Calculated properties

| formula | symmetry | method | r2SCAN-calculated lowest optical vibrational frequency at Γ (minus sign for imaginary modes) [1/cm] | largest vibrational wavenumber at the Brillouin-zone centre (r2SCAN, LO shift omitted) [1/cm] | minimum r2SCAN phonon frequency at cell-doubling zone-boundary points (negative if imaginary) [1/cm] | frequency of the leading phonon instability in r²SCAN (negative, 0 if no mode is unstable) [1/cm] | highest phonon frequency calculated with r2SCAN [1/cm] | r²SCAN mean phonon frequency [1/cm] | lab value |
|---|---|---|---|---|---|---|---|---|---|
| SiC | #205 | r2SCAN, harmonic | 267 | 904 | 202 | 0 | 917 | 557 | SiC (3-layer polytype, F-43m): highest zone-centre phonon 795 cm⁻¹ (Raman) |
| LaPt₃Be₂ | #191 | r2SCAN, harmonic | 74 | 541 | 40 | 0 | 579 | 213 | - |